{"compound": "sulvanite-type copper niobium sulfide", "system": "neutral Nb vacancy (V_Nb), 32-atom cell", "method": "PBEsol0", "theoretical widest gap near the Fermi level [eV]": 1.439, "theoretical gap between filled and empty levels [eV]": 0.000, "net spin moment of the cell [μB]": 1, "largest spin moment on one atom [μB]": 0.132}
{"compound": "Bi₂MnTe₄", "space_group": "R3̄m", "system": "2D form, 1 layer", "method": "PET-OMat-S+D3(BJ) (machine-learned potential)", "cleavage energy [J/m2]": 0.41}
{"compound": "indium gallium zinc oxide", "space_group": "R3m", "measured": "InGaZnO4 (R-3m): band gap = 3.5 eV (single crystal)", "method": "DFT-PBE", "theoretical smallest direct gap [eV]": 1.082}
{"compound": "B20 manganese silicide", "space_group": "P2₁3", "system": "(001)-oriented surface, 4.5 Å film", "method": "DFT (LDA)", "work function [eV]": 4.47}
{"compound": "SSb₄Se₂Te₃", "space_group": "Cm", "system": "2D form, 1 layer", "method": "r2SCAN+rVV10", "remark": "doubtful", "electron affinity [eV]": 4.09}
{"compound": "Au₂P₂Pb", "space_group": "Cmcm", "measured": "volume = 20.64 Å³/atom (diffraction)", "method": "DFT-r2SCAN", "volume [Å³/atom]": 21.2}
{"compound": "C₃SiTi₂W₂", "space_group": "P3̄m1", "system": "Nb at the W position (Nb_W) (6-fold site), 25% Nb", "method": "DFT-r2SCAN", "density of states within about 0.4 eV of the Fermi level [states/eV per atom]": 0.360}
{"compound": "CoGa3", "space_group": "P42/mnm", "system": "(100) surface, 15.7 Å film", "method": "DFT-PBE", "density of states within about 0.2 eV of the Fermi level [states/eV per atom]": 0.505}
{"compound": "epsilon-gallium monotelluride", "space_group": "P6̄m2", "system": "2D form, 1 layer", "measured": "GaTe (P63/mmc): smallest direct gap = 1.45 eV (film, optical transmission)", "method": "vdW-DF2", "theoretical smallest direct gap [eV]": 1.821}
{"compound": "SeTeW", "space_group": "P3̄m1", "system": "2D form, 2 layers", "method": "r2SCAN+D3(BJ)", "remark": "doubtful", "hole mass (harmonic mean over directions) [m_e]": 0.522}
{"compound": "Bi₃Sr", "system": "(111) slab, about 12 Å thick", "method": "PBE+D3(BJ)", "work function [eV]": 3.89}
{"compound": "cubic strontium titanium trioxide", "space_group": "Pm3̄m", "measured": "volume = 11.85 Å³/atom (diffraction)", "method": "DFT-PBE", "volume [Å³/atom]": 12.3}